DFT results

## Al3BaH3Ra2Si3 in R3
revPBE0 results
calculated band gap: 1.93 eV

## Hf3ZrO8 in Pm
LDA results
calculated band gap: 3.18 eV

## Ni3Ti in Pmmn
r2SCAN+rVV10 results
volume: 11.4 Å³ per atom
experimental value: Ni3Ti (P63/mmc): volume = 11.67 Å³/atom (diffraction)

## ZnTe in Pnma, at 0.5 GPa
r2SCAN results
electron effective mass: 0.29 electron masses
experimental value: ZnTe (cubic, F-43m) at ambient pressure: electron mass = 0.122 m_e

## InLiZr4 in Cmmm
r2SCAN+SOC results
volume: 22.0 Å³ per atom

## Mn5CuGe2 in Amm2
PBEsol+DMFT results
calculated band gap: 0.00 eV

## CoCu4In7 in Cmm2
MACE-MPA-0 (machine-learned potential) results
formation energy: 0.09 eV per atom

## Pd5Pt in P-62m
HSEsol results
density of states within about 0.2 eV of the Fermi level: 1.337 states/eV per atom

## rock-salt GeS in Fm-3m
LDA (VWN) results
calculated band gap: 0.00 eV
experimental value: GeS (orthorhombic, Pnma): band gap = 1.8 eV

## AsBiTe3 in C2/m
PET-OMAD-S+D3(BJ) (machine-learned potential) results
shear modulus (Hill average): 19.62 GPa
Young's modulus (Hill average): 51.79 GPa
Poisson's ratio (Hill average): 0.320

## orthorhombic lutetium nickelate
HSE06 results
calculated band gap: 0.00 eV

## CdHg2Te3 in P-3m1
LDA results
bulk modulus: 63 GPa